{"formula": "ordered Ba0.5Sr0.5Zr0.5Hf0.5O3", "sg": "Pmmm", "case": "at 10 GPa", "xc": "SevenNet-l3i5+D3(BJ) (machine-learned potential)", "mean atomic volume [A^3/atom]": 13.8}
{"formula": "TeMoO6", "sg": "P21/m", "xc": "DFT (r2SCAN)", "remark": "doubtful", "DOS near E_F (about ±0.4 eV) [states/eV per atom]": 0.126}
{"formula": "Zr3Ga2", "sg": "P4/mbm", "case": "-1.5% biaxial strain in the (001) plane", "xc": "PET-OMAD-S (machine-learned potential)", "total energy per atom referenced to zero strain [meV per atom]": 4.153, "mean in-plane stress σ_∥ (positive = tensile) [GPa]": -2.246}
{"formula": "B3 silver monobromide", "case": "+1% biaxial strain in the (001) plane", "xc": "SevenNet-0 (machine-learned potential)", "mean atomic volume [A^3/atom]": 31.6, "lab value": "unstrained AgBr (Fm-3m): volume 24.04 Å³/atom (diffraction)"}
{"formula": "Zn3InAlO6", "sg": "R3m", "case": "-3% biaxial strain in the (0001) plane", "xc": "PET-OMAD-S (machine-learned potential)", "mean atomic volume [A^3/atom]": 11.1}
{"formula": "TiSnSSe3", "case": "nanosheet, +2% uniaxial strain along a shortest lattice vector", "xc": "DFT (r2SCAN)", "vacuum work function [eV]": 6.11}
{"formula": "TiNi3GeSi3", "sg": "Pm", "case": "+3% biaxial strain in the (001) plane", "xc": "PET-OMat-S (machine-learned potential)", "remark": "doubtful: it relaxed to a cell whose proportions differ from the given one's by over 8%", "mean atomic volume [A^3/atom]": 13.8}
{"formula": "Cs4NiAu6Ge2", "sg": "R-3m", "xc": "DFT (PBE)", "cell length a [angstrom]": 6.796, "c-axis lattice parameter [angstrom]": 28.15}
{"formula": "Nb3NiAl2C", "sg": "Fd-3m", "xc": "DFT (PBE)", "maximum spin magnetic moment on a single atom [μ_B]": 0.000}
{"formula": "ordered SnZn0.5Cd1.5S0.5Se2.5", "sg": "P3m1", "xc": "LAK", "remark": "doubtful: it includes the strain energy of another functional's geometry", "formation energy per atom [eV/atom]": -0.60}
{"formula": "FeCo2Pt", "sg": "P2/m", "xc": "EAM (force field)", "incompressibility [GPa]": 183}
{"formula": "ordered In0.25Ga0.25Sc0.5N", "sg": "P3m1", "xc": "PET-OMAD-S (machine-learned potential)", "remark": "without LO-TO splitting", "highest optical phonon frequency at Γ [cm-1]": 650}